| Crystal | Symmetry | Case | Functional | Remark | Result | experiment |
|---|---|---|---|---|---|---|
| Bi1 Nb1 O6 Sn2 | - | nanosheet | DFT-r2SCAN | - | unit-cell parameter a 5.556 Å; mean nearest-neighbor separation 2.068 Å; vertical height h between the lowest and highest atoms 4.410 Å; minimum distance from Sn to its nearest neighbors 2.152 Å; largest Sn–ligand distance in the first coordination shell 2.152 Å | - |
| Gd1 Ir3 | R-3m | - | DFT-PBEsol | - | ΔH_f -0.55 eV per atom | - |
| Li2 O6 Ta1 V1 | R-3 | - | MACE-MPA-0+D3(BJ) (machine-learned potential) | - | cell volume per atom 10.0 Å³/atom | - |
| Co1 Ge1 Ni1 Si1 | Pmm2 | under biaxial strain of -3% in the (100) plane, other dimensions fixed | LAK | doubtful: the average over energy may be far from the value at the Fermi level itself, and can even change the other way | electronic DOS in a window of about ±0.2 eV centered on the Fermi energy 0.495 states/eV per atom | - |
| V₅B₂Si T2 phase | - | (001) in-plane biaxial strain of -2% | WC | - | electronic DOS in a window of about ±0.4 eV centered on the Fermi energy 0.461 states/eV per atom | - |
| CoNi3 | Cmmm | -1% biaxial strain in the (001) plane | MACE-MPA-0 (machine-learned potential) | - | strain energy 2.973 meV atom⁻¹; mean in-plane normal stress in the tension-positive convention -4.410 GPa | - |
| O4 Ti1 Zr1 | Cmmm | (100) in-plane biaxial strain of -0.8% | DFT (LDA) | - | strain energy 2.598 meV atom⁻¹; mean in-plane normal stress in the tension-positive convention -4.710 GPa | - |
| C5 Nb1 Ta2 W2 | C2/m | - | DFT-r2SCAN | - | minimum distance from W to its nearest neighbors 2.143 Å; largest W–ligand distance in the first coordination shell 2.324 Å | - |
| Bi1 O1 Sb1 Zn1 | P4/nmm | 3 GPa | DFT-PBEsol | - | electronic DOS in a window of about ±0.2 eV centered on the Fermi energy 0.279 states/eV per atom | - |
| R-Nb₂O₅ | - | - | DFT-PBEsol | - | ΔH_f -2.76 eV per atom | Nb2O5 (phase not stated): formation enthalpy -2.82 eV/atom (298 K, combustion calorimetry) |
| Ba1 Hf2 O6 Sr1 | Imm2 | shear strain of +1.12% between the [100] and [010] directions | MS2 | doubtful | directional harmonic mean hole mass ⟨1/m_h*⟩⁻¹ 2.027 m0 | - |
| Au2 Bi1 | Fd-3m | - | DFT-HSE06 | - | computed electronic band gap 0.00 eV | band gap 0 eV (a metal, no gap) |